First-principles data

PBEsol predicts that HfGeO4 (P21/c) has a V/N of 10.8 A^3/atom. As measured, HfGeO4 (I41/a) has a volume of 10.34 Å³/atom (diffraction). PET-OMat-S (machine-learned potential) predicts that LiCa2Ag3 (P-3m1, no. 164) has an ω_max(Γ) of the simulation cell of 215.8 cm⁻¹. RPBE gives CrFeTe2 (P-3m1, no. 164) a magnetic moment per atom of 1.01 Bohr magnetons per atom. r2SCAN predicts that hexagonal tungsten mononitride (P-6m2, no. 187) (remark: doubtful: it includes the strain energy of another functional's geometry) has an enthalpy of formation of -0.19 eV per atom. As measured, it has a formation enthalpy of -24.5 kJ/mol (δ, WC-type, 298 K). LDA predicts that the (110) surface of zinc-blende SiGe (F-43m) (3.9 Å film, hydrogen-capped) has a computed energy gap of 2.08 eV. Experimentally, Si0.5Ge0.5 (alloy, amorphous) has an optical gap of 1.45 eV (film, hydrogenated a-Si,Ge:H, about 50 at.% Ge, glow discharge, Tauc plot). PBEsol gives the (001) surface plane of CuAl4 (Immm, no. 71) (7.0 Å film) a specific surface energy of 1.05 J m⁻². r2SCAN gives the (11-20) surface plane of PtAgCu3 (R3m, no. 160) (4.1 Å film) a computed energy gap of 0.00 eV. LDA predicts that the (11-20) surface plane of AlBN2 (P3m1, no. 156) (8.6 Å film) has a valence band maximum below the vacuum level of 5.44 eV. PET-OMat-S (machine-learned potential) predicts that AgIn (P-6m2) has an enthalpy of formation of 0.00 eV per atom. PBE gives the (11-20) surface plane of PbSnBi2 (P3m1, no. 156) (5.1 Å film) an E_vac − E_F of 4.02 eV. r2SCAN gives the (100) surface of ThAgPO (P4/nmm) (4.0 Å film) a CBM depth below vacuum of 3.59 eV. PBE+D3(BJ) predicts that a two-dimensional crystal of CdCl2-type cadmium bromide (2 layers) has an energy of cleavage of 0.21 J m⁻². LDA gives a (10-10)-oriented slab of FeSe (iron selenide) (about 10 Å thick, with Te for the outermost Se) an E_vac − E_F of 4.65 eV. LDA predicts that Co2Ni3Si10 (C2/m, no. 12) has a DOS near E_F (about ±0.4 eV) of 0.202 states/eV per atom. GFN1-xTB (tight binding) gives SnGe (F-43m) a bulk modulus K of 65 GPa. HSE06@PBE gives the (100) surface plane of CaZnBiF (P4/nmm, no. 129) (8.4 Å film) a computed energy gap of 0.55 eV. r2SCAN predicts that a two-dimensional crystal of PtS2 (platinum disulfide) (P-3m1, no. 164) (3 layers) has a valence band maximum below the vacuum level of 5.62 eV. PBE gives the (010) surface plane of TaNbN2 (Pmc21, no. 26) (17.2 Å film) an average distance from each atom to its closest neighbor of 2.029 Å, a film thickness t from the outermost nuclear positions of 15.63 Å and a shortest interatomic distance of 1.965 Å. LAK gives the (001) surface plane of LiAlO2 (lithium aluminate) (P41212, no. 92) (9.4 Å film) a computed energy gap of 4.40 eV. PBE predicts that a neutral F vacancy in matlockite (PbFCl) (P4/nmm) (24-atom cell) has an average nearest-neighbor outward relaxation at the defect site of -0.020 Å and a greatest distance moved by any host atom of 0.174 Å. PBEsol predicts that InGaS3 (R3c) has a C13 of 53.85 GPa, a C33 of 128.0 GPa, a C44 of 19.54 GPa, a polycrystalline Poisson's ratio ν (Hill average) of 0.358, an isotropic aggregate V_P of 5.124 km/s and a v_t (polycrystal) of 2.407 km/s. PET-OMat-S+D3(BJ) (machine-learned potential) predicts that GaAl4As5 (Imm2, no. 44) (remark: without LO-TO splitting) has a highest optical phonon frequency at Γ of 370 cm⁻¹. LDA predicts that a two-dimensional crystal of WMo2S6 (Cm, no. 8) (2 layers) has a directionally averaged hole effective mass (harmonic mean) of 1.080 m_e. r2SCAN gives Nb2CAs MAX phase (P63/mmc, no. 194) a DOS near E_F (about ±0.4 eV) of 0.339 states/eV per atom. PBEsol gives the (11-20) surface of AgHF2 (R-3m) (5.6 Å film) a valence band maximum below the vacuum level of 5.93 eV. PET-OMat-S (machine-learned potential) gives the (010) surface plane of Ta3CN2 (Amm2, no. 38) (18.3 Å film) a specific surface energy of 2.75 J m⁻². PBE predicts that a Sb(Si) center in WSiGe (Cmmm, no. 65) (1 in 12) has a DOS near E_F (about ±0.4 eV) of 0.208 states/eV per atom. GFN1-xTB (tight binding) gives Al6P4SbAs (Cm) a bulk modulus K of 70 GPa. PBEsol predicts that the (001) surface plane of CaBi2 (Cmcm, no. 63) (9.1 Å film) has an average distance from each atom to its closest neighbor of 3.114 Å, a film thickness t from the outermost nuclear positions of 6.871 Å and a shortest interatomic distance of 3.013 Å. r2SCAN+rVV10 predicts that the (11-20) surface plane of NiAs-type lanthanum monoiodide (4.0 Å film) has a DOS near E_F (about ±0.2 eV) of 1.772 states/eV per atom. PET-OMat-S (machine-learned potential) predicts that OsSbSe (P21/c, no. 14) has a V/N of 20.6 A^3/atom. PBEsol predicts that CsRb3Br2I2 (I4mm, no. 107) has a bulk modulus K of 15 GPa.